First-principles data

InCuSSe (11-20) in P3m1, 8.0 Å film by PET-OMAD-S (machine-learned potential) => specific surface energy 0.3 J/m^2
Ge$_{7}$Si in R3 by GFN1-xTB (tight binding) => DOS near E$_{F}$ (about ±0.4 eV) 0.197 states/eV per atom
CuAu-type BiNa (110), 14.4 Å film by r²SCAN => electron work function 3.1 eV
W2Se3Te in P-1 by HSE06@PBE => theoretical widest gap in the density of states around E$_{F}$ 1.297 eV, theoretical energy separation between the highest filled and lowest empty states 1.297 eV
ZrSeTe in P3m1, sheet, 1 layer by optB86b-vdW => electron work function 5.0 eV
cadmium zinc sulfide Cd$_{3}$ZnS$_{4}$ in P-43m by PBE+D3 => theoretical widest gap in the density of states around E$_{F}$ 1.388 eV, theoretical energy separation between the highest filled and lowest empty states 1.388 eV
WMoN2 in P3m1, neutral N vacancy (next to 1 Mo and 3 W), 36-atom cell, from the pure elements by GGA-PBEsol => formation enthalpy 1.5 eV
Au-Sn compound AuSn$_{2}$ in Pbca, Sb$_\text{Sn}$ (site 1 of 2), 1 in 16 by vdW-DF-cx (remark: doubtful: it includes the strain energy of another functional's geometry) => substitutional energy 0.2 eV
LuScSbBi, (11-20) film, about 9 Å thick, with P for the outermost Bi by HSEsol => theoretical E$_{g}$^dir 1.035 eV
VCsAs$_{2}$Te$_{7}$ in C2 by PET-OMat-S (machine-learned potential) => atomic volume 42 A^3/atom
zirconium tantalum carbide ZrTa$_{2}$C$_{3}$ in P-3m1, Sc$_\text{Zr}$, 1 in 4 by vdW-DF-cx (remark: doubtful: it includes the strain energy of another functional's geometry) => substitutional energy 0.0 eV
C15 CaAl2 in Fd-3m, neutral O interstitial, 24-atom cell by GGA-PBEsol => DOS near E$_{F}$ (about ±0.4 eV) 0.474 states/eV per atom
MoGeSi in I4mm by GGA-PBE => DOS near E$_{F}$ (about ±0.2 eV) 0.119 states/eV per atom
SnGe$_{4}$SeTe$_{4}$ in Cm, Bi$_\text{Te}$ (site 1 of 4), 1 in 12 by GGA-PBEsol => cell length a 7.147 angstrom, b 4.175 angstrom, mean distance between the dopant and its 6 nearest neighbours 2.933 angstrom, change in cell volume per atom -0.675 %
lanthanum scandium silicide LaScSi in I4/mmm, (100) slab, 8.7 Å film by WC => DOS near E$_{F}$ (about ±0.2 eV) 1.459 states/eV per atom
gallium aluminum antimonide GaAl$_{4}$Sb$_{5}$ in R3m, (11-20) slab, 4.4 Å film by DFT-LDA => theoretical E$_{g}$^dir 1.485 eV; vs measured: Al0.8Ga0.2Sb (alloy, F-43m): band gap 1.49 eV (300 K, cast ingot, p-type 8.6e17 to 2.8e18 cm-3, optical)
Al$_{2}$GeSiO$_{7}$ (010) in Cm, 11.8 Å film by GGA-PBEsol => ionization potential (IP) 7.1 eV
Ti3Sn in Cmcm by PW91 => DOS near E$_{F}$ (about ±0.2 eV) 0.935 states/eV per atom
BiSbTe3 in R3m, sheet, 2 layers by PBE+D3(BJ) (remark: doubtful) => ionization potential (IP) 4.8 eV
Mg-W compound MgW in Cmmm, (100) slab, 6.7 Å film by DFT-LDA => electron work function 3.3 eV
hafnium titanium silicide HfTiSi$_{4}$ in P2/c, (001) slab, 6.1 Å film by GGA-PBE => electron work function 4.6 eV
WNbSe$_{2}$Te$_{2}$ in P3m1, As$_\text{Se}$ (next to 3 Nb), 1 in 8 by rev-vdW-DF2 => DOS near E$_{F}$ (about ±0.4 eV) 0.478 states/eV per atom
Pb5Se2Te3 in C2/m, (010) surface, 12.6 Å film by revPBE => CBM depth below vacuum 3.3 eV
LaB$_{5}$C in P4mm by GGA-PBE => bulk elastic modulus 189 GPa
Hf$_{2}$GeSi$_{3}$N$_{8}$ in Cm by DFT-LDA => m$_{e}$* 0.38 mₑ
InYTe$_{2}$Cl$_{2}$ in Pc by PET-OMat-S+D3(BJ) (machine-learned potential) => atomic volume 33 A^3/atom
GaAl$_{2}$InAs$_{3}$Sb in Cm by GGA-PBEsol => formation enthalpy -0.2 eV atom⁻¹
Co-Pt compound CoPt in Pmma by MEAM (force field) => atomic volume 14 A^3/atom; vs measured: CoPt (P4/mmm): volume 13.34 Å³/atom (diffraction)
Al$_{3}$P$_{2}$As in P3m1, neutral As$_\text{Al}$ (next to 1 As and 3 P), under -1.2% of biaxial strain in the (0001) plane ({111} on the underlying cubic axes), 24-atom cell by GGA-PBEsol => theoretical energy separation between the highest filled and lowest empty states 0.000 eV
MoWO6 in P4/mmm, Nb substituting for W, 1 in 4 by GGA-PBE => theoretical widest gap in the density of states around E$_{F}$ 0.223 eV, theoretical energy separation between the highest filled and lowest empty states 0.000 eV
Au3In2GaSb2 in Pmm2 by GGA-PBE => atomic volume 25 A^3/atom
tantalum(V) oxide (Ta$_{2}$O$_{5}$) in Pbam, Ti$_\text{Ta}$, 1 in 8 by GGA-PBEsol => substitutional energy 1.8 eV